Computed values

With HISS, we obtain for TaPd2Pt (P4/mmm) (on the lattice of VPd2Pt) a calculated band gap of 0.00 eV.

Calculations on Pd$_{2}$AuMg (P4/mmm, tetragonal) with rVV10 yield a near-Fermi-level density of states (DOS, window half-width ≈ 0.2 eV) of 0.530 states/eV per atom and an average Fermi velocity of 5.177 10⁵ m/s.

Calculations on Zr2TiAu (P4/mmm) (-0.8% biaxial strain in the (100) plane) with PET-OMat-S (machine-learned potential) yield a cell volume per atom of 19.9 A^3/atom.

Calculations on ZrTiB4 (P6/mmm) (1 + 1 superlattice) with PBEsol+DMFT yield a largest paramagnetic-state d-shell local moment at long times of 0.000 μ_B, a largest unscreened (instantaneous) d-shell local moment of 1.546 μ_B and a m*/m$_{band}$ of 1.051.

Calculations on V$_{3}$Ba$_{2}$O$_{9}$ (P2$_{1}$, monoclinic) ((001) in-plane biaxial strain of +0.5%) with r2SCAN yield a cell volume per atom of 15.0 A^3/atom. In the lab, unstrained V3Ba2O9 (P21) shows a volume of 14.70 Å³/atom (diffraction).

With PBEsol, we obtain for ZnHg$_{2}$CdS$_{4}$ (P3m1, trigonal) (remark: without LO-TO splitting) an ω$_{max}$(Γ) of 317 cm^-1.

Calculations on ZnScRbBr$_{3}$Cl$_{3}$ (P1, triclinic) with r2SCAN (remark: doubtful) yield an orientationally averaged effective hole mass (harmonic average) of 2.241 m0.

With r2SCAN, we obtain for GaAl2N2P (P3m1) (-1.5% uniaxial strain along [11-20]) an a-axis length of 3.355 Å, a cell length c of 8.448 Å, a mass density of 3.722 g/cm3, a nearest-neighbor distance averaged over all atoms of 1.985 Å, a minimum first-shell coordination distance d$_{min}$ of Ga of 1.963 Å and a longest Ga bond length in the first coordination shell of 2.031 Å.